DFT results

intermetallic LiRhBi3 (No. 197); r2SCAN+D4; cell volume per atom 24.3 Å³ per atom
NaFe3N (P4mm); r²SCAN; ΔEf 0.28 eV per atom
K2OsI6 (potassium osmium iodide) (No. 14); r2SCAN+rVV10; maximum local magnetic moment 1.31 Bohr magnetons; magnetic polarization J 0.00 T; energy advantage of parallel spin alignment over the best alternative arrangement -7.9 meV per magnetic atom
Mn3VO4 (Pm-3m); r2SCAN+U; maximum local magnetic moment 4.23 Bohr magnetons; magnetic polarization J 0.00 T; energy advantage of parallel spin alignment over the best alternative arrangement -114 meV per magnetic atom
vacancy-ordered double perovskite PtK2Br6; GGA-PBE; cell volume per atom 32.9 Å³ per atom; vs expt.: volume 30.80 Å³/atom (diffraction)
LiNiH3 (lithium nickel hydride) (No. 221); r²SCAN; density ρ 3.43 g/cm^3; formation energy with respect to competing phases -21 meV/atom; cohesive energy (E_coh) 2.93 eV per atom; total density of states (TDOS) at EF 0.14 per eV per atom
CsPaO3 (cesium protactinium oxide) (No. 221); HSE; calculated lowest direct bandgap 4.95 eV
PtTeCl (P-1), no spin; r2SCAN+D4; calculated band gap 1.15 eV
Ti2SnN (R-3m); r²SCAN; cell volume per atom 14.7 Å³ per atom
BaAl2O4 (I-4); r²SCAN; calculated band gap 4.84 eV; vs expt.: BaAl2O4 (P63): optical gap 6.5 eV (roughly, at 10 K, by ultraviolet excitation spectroscopy, on a powder)
TeOF2 (No. 4); r2SCAN+rVV10; ΔEf -1.87 eV per atom
MgMn3As2 (magnesium manganese arsenide) (No. 129), double counting: fixed, kelvin: 600; PBEsol+DMFT at 600 K with a fixed double counting, paramagnetic; calculated paramagnetic-phase band gap from dynamical mean-field theory 0.0 eV; largest persistent on-site moment along one axis in the paramagnetic DMFT solution 3.8 Bohr magnetons; largest DMFT instantaneous local moment m_inst along the spin quantisation axis 3.91 Bohr magnetons
CsInSn2Te6 (cesium indium tin telluride) (No. 1); HSEsol; calculated lowest direct bandgap 1.39 eV; density ρ 5.17 g/cm^3; formation energy with respect to competing phases 55 meV/atom
ScSn2NbO6 (scandium tin niobium oxide) (No. 7); HSE; calculated band gap 3.23 eV
Cs2SnI4 (cesium tin iodide) (No. 139); r²SCAN; clamped-ion permittivity ε∞ computed with the r2SCAN functional 5.62
Ba2ScRuO6 (barium scandium ruthenium oxide) (No. 225); r²SCAN; decomposition energy per O2 released 5.37 eV per molecule; mass of O2 liberated in step 1 per unit mass of starting material 7.7 %
Li2PdCuH6 (Fm-3m); r²SCAN; density ρ 3.96 g/cm^3; formation energy with respect to competing phases 42 meV/atom; cohesive energy (E_coh) 2.72 eV per atom; total density of states (TDOS) at EF 0.13 per eV per atom
intermetallic LiBaBi (No. 194); r²SCAN; cell volume per atom 33.6 Å³ per atom
K2LiVP2 (potassium lithium vanadium phosphide) (No. 72); r2SCAN+rVV10; cell volume per atom 22.5 Å³ per atom
intermetallic NpPd3Be2 (No. 191); GGA-PBE; cell volume per atom 15.1 Å³ per atom
alpha-MgH2 (No. 136); HSE; cell volume per atom 10.1 Å³ per atom; vs expt.: volume 10.27 Å³/atom (diffraction)
Eu3Pt7B2 (europium platinum boride) (No. 166); GGA-PBE; rigidity modulus 63.1 GPa; Young's modulus 165 GPa
MnPd2Zn (I4/mmm); r²SCAN; rigidity modulus 62 GPa; Young's modulus 164 GPa
PdCrO4 (Cmmm); r²SCAN; cell volume per atom 10.0 Å³ per atom
NaNbO2 (sodium niobium oxide) (No. 187); PET-MAD, harmonic (on a structure that the potential relaxed and DFT didn't); lowest zone-center optical phonon frequency (MLIP, imaginary shown as negative) 180 cm^-1; ω_max(Γ) (MLIP, no LO-TO splitting) 607 cm^-1; phonon ω_min over cell-doubling q (ML potential, < 0 if imaginary) 69 cm^-1; wavenumber of the largest imaginary mode from a machine-learned force field (written as negative, 0 if absent) 0 cm^-1; highest phonon wavenumber calculated with a machine-learning force field 649 cm^-1; average phonon frequency from a machine-learning interatomic potential 344 cm^-1
Na3Mn2OsH9 (sodium manganese osmium hydride) (No. 155); r2SCAN+rVV10; maximum local magnetic moment 3.49 Bohr magnetons; magnetic polarization J 0.00 T; energy advantage of parallel spin alignment over the best alternative arrangement -94.1 meV per magnetic atom
Hf2ZnC (Cmcm); r²SCAN; ΔEf -0.69 eV per atom
CsV2P5O16 (Pc); r2SCAN+U; cell volume per atom 14.2 Å³ per atom
CoBaSiO4 (No. 173); r2SCAN+U; calculated lowest direct bandgap 3.27 eV
LiCuO2 (lithium copper oxide) (No. 12); r²SCAN; density ρ 4.58 g/cm^3; formation energy with respect to competing phases 26 meV/atom; cohesive energy (E_coh) 4.04 eV per atom
Y2Se3 (yttrium selenide) (No. 12); HSE; calculated band gap 2.06 eV
Cs2Ag2F9 (cesium silver fluoride) (No. 89); r²SCAN; density ρ 3.85 g/cm^3; formation energy with respect to competing phases 73 meV/atom; cohesive energy (E_coh) 2.89 eV per atom